compound	space group	system	theory	average volume per atom [Å^3/atom]	measured
β-ZrNiH	Cmcm, No. 63	-	DFT (PBE)	11.6	volume = 11.76 Å³/atom (diffraction)
KSr₄O₄F	I4/m, No. 87	-	HSEsol	17.0	-
InAl₃O₃N₂	P6₃mc, No. 186	-	r2SCAN meta-GGA	10.7	-
full-Heusler Co₂FeGa	-	-	DFT (PBE)	11.7	volume = 11.80 Å³/atom (diffraction)
Cs₂SnGeCl₆	Fm-3m, No. 225	-	r2SCAN+rVV10	31.0	-
La2TmMg	P4/mmm	-	DFT (PBE)	32.2	-
(S8)3(AsI3)	R3m	-	r2SCAN+D4	27.8	volume = 27.84 Å³/atom (diffraction)
Tl₂NiMnO₆	R-3, No. 148	-	r2SCAN+U	11.1	-
PbMg(TeO₃)₂	P-3m1, No. 164	-	r2SCAN meta-GGA	19.1	-
Mg2Ni3O8	R-3m	no spin	r2SCAN+U	10.3	-
KCd₄Pb	Cmcm, No. 63	-	r2SCAN meta-GGA	29.1	-
Pd₂OCl₂	I4₁/amd, No. 141	-	r2SCAN meta-GGA	20.0	-